- WV2IrO8 (space group Imm2, #44), (010) slab, 9.9 Å film: r2SCAN magnetic moment 0.19 μB per atom
- U2Pt2In (space group P4_2/mnm, #136), (100) slab, 14.8 Å film: r2SCAN magnetic moment 0.80 μB per atom
- CuWO4 (space group P21/c), (001) surface, 7.9 Å film: HSE06 (remark: not the ground state) magnetic moment 0.17 μB per atom
- MnFeNiGa (space group F-43m, #216): HISS magnetic moment 1.56 μB per atom; vs experimental value: saturation moment per atom 0.8625 μB (5 K, SQUID magnetometry)
- EuFCl (space group P4/nmm, #129), (100) slab, 8.0 Å film: HSEsol magnetic moment 2.33 μB per atom
- VPdTe4 (space group Cm, #8), 2D sheet, 2 layers: rVV10 magnetic moment 0.14 μB per atom
- Co2Ni (space group I4/mmm, #139): MS1 magnetic moment 1.44 μB per atom
- CsCl-type ScCo, (110) slab, 6.5 Å film: r²SCAN+rVV10 (remark: doubtful) magnetic moment 0.36 μB per atom
- TaFeB (space group P-62m), (10-10) surface, 15.3 Å film: r2SCAN magnetic moment 0.25 μB per atom
- VCrIrSi (space group F-43m, #216), (110) slab, 8.2 Å film: r2SCAN (remark: doubtful) magnetic moment 0.28 μB per atom
- CoPdNi2 (space group P4/mmm, #123), (110) slab, 3.6 Å film: PBEsol magnetic moment 0.93 μB per atom
- MnCoZn2 (space group I4/mmm, #139), (100) slab, 3.6 Å film: LDA magnetic moment 1.20 μB per atom
- CrTi2ZrN4 (space group R3m, #160), (11-20) slab, 6.1 Å film: PBEsol magnetic moment 0.31 μB per atom
- MnVB6 (space group Cm, #8): PBEsol magnetic moment 0.09 μB per atom
- PdNiCu2 (space group R-3m, #166): PBEsol+SOC magnetic moment 0.01 μB per atom
- Ca2CuFeO3Se (space group P4/nmm): r2SCAN magnetic moment 0.60 μB per atom